Calculated properties

Crystal, Symmetry, System, measured, Method, Remark, Atomic volume [Å3/atom]
ZrAu4, I4/m, -, -, PET-OMAD-S (machine-learned potential), -, 17.5
ordered Sc3Sn0.5Ge0.5S2, "C2/m, no. 12", +2% strain applied along the [010] axis, -, SevenNet-0 (machine-learned potential), -, 19.8
ordered BiSbSe1.5Te1.5, "P2/m, no. 10", -, -, r2SCAN+D3(BJ), -, 30.9
V2GaGe, P63/mmc, -, -, r²SCAN, -, 15.6
MoTaAsSb, "Imm2, no. 44", -, -, r²SCAN, -, 18.7
In4N3P, "R3m, no. 160", -, -, r2SCAN+rVV10, -, 17.7
AgSn2InTe4, P2/m, +1.5% biaxial strain in the (100) plane, -, GGA-PBEsol, -, 28.4
Pd2InBi3, Amm2, -, -, GGA-PBEsol, -, 24.3
PbPt7, "Fm-3m, no. 225", -, -, r²SCAN, -, 16.2
Sn2H2Cl4, "P21/c, no. 14", ε_biax = +1% in the (001) plane, -, rVV10, -, 24.6
beta-dimolybdenum nitride, -, +1.6% strain applied along the [110] axis, unstrained Mo2N (I41/amd): volume 11.76 Å³/atom (diffraction), r²SCAN, -, 12.1
IrFe5, "P4/mmm, no. 123", -, -, MACE-MPA-0 (machine-learned potential), -, 12.4
ordered Zr0.5Ti0.5SeTe, "P-3m1, no. 164", -, -, rev-vdW-DF2, -, 25.2
C3H7PO2, "P-1, no. 2", -, -, HSE06+D3, -, 10.6
Ga4Ta2Sc, "I4/mmm, no. 139", ε_biax = -1.5% in the (001) plane, -, LDA+SOC, -, 16.0
NiCo2Rh, "Pmm2, no. 25", ε_biax = -0.75% in the (001) plane, -, GGA-PBEsol, -, 11.3
PdFe2Ti3, "P4/mmm, no. 123", ε_biax = +2% in the (001) plane, -, GGA-PBEsol, -, 13.5
CoV5, "Cmmm, no. 65", ε_biax = +1.5% in the (001) plane, -, r²SCAN, -, 12.7
C12H10Cl2HgN2O4, "P-1, no. 2", ε_biax = -4.5% in the (001) plane, "unstrained C12H10Cl2HgN2O4 (P-1): volume 11.63 Å³/atom (298 K, diffraction)", HSE06+D3, -, 10.7
Mg5SeTe4, I-4, -, -, GGA-PBEsol, -, 31.8
CrZr5N6, "C2/m, no. 12", -, -, GGA-PBEsol, not the ground state, 11.3
IrFeCaGe2, "I-4m2, no. 119", ε_biax = +0.75% in the (100) plane, -, GGA-PBEsol, -, 17.0
OsBa3Sb2O6, "P-3m1, no. 164", -, -, r²SCAN, -, 17.0
Al4Fe3Mn2, "P-3m1, no. 164", P = 8 GPa, -, MACE-MPA-0 (machine-learned potential), -, 11.7
PtAg, Pm-3m, -, -, WC, -, 16.0
Al5Co4Ir, "P4/mmm, no. 123", -, -, r2SCAN+rVV10, -, 11.7
NbWTaC3, "P3m1, no. 156", -, -, MACE-MPA-0 (machine-learned potential), -, 11.0
PdMg2O4, "Cmmm, no. 65", -, -, GGA-PBEsol, -, 10.8
AlIrTiCa, "F-43m, no. 216", -, -, GGA-PBEsol, -, 16.5
In4PtIrBa2, "Amm2, no. 38", -, -, GGA-PBEsol, -, 25.4
Zr6C, "P-31m, no. 162", -, -, HSE, -, 21.2
VMnO4, "Cmmm, no. 65", -, -, r²SCAN, -, 9.6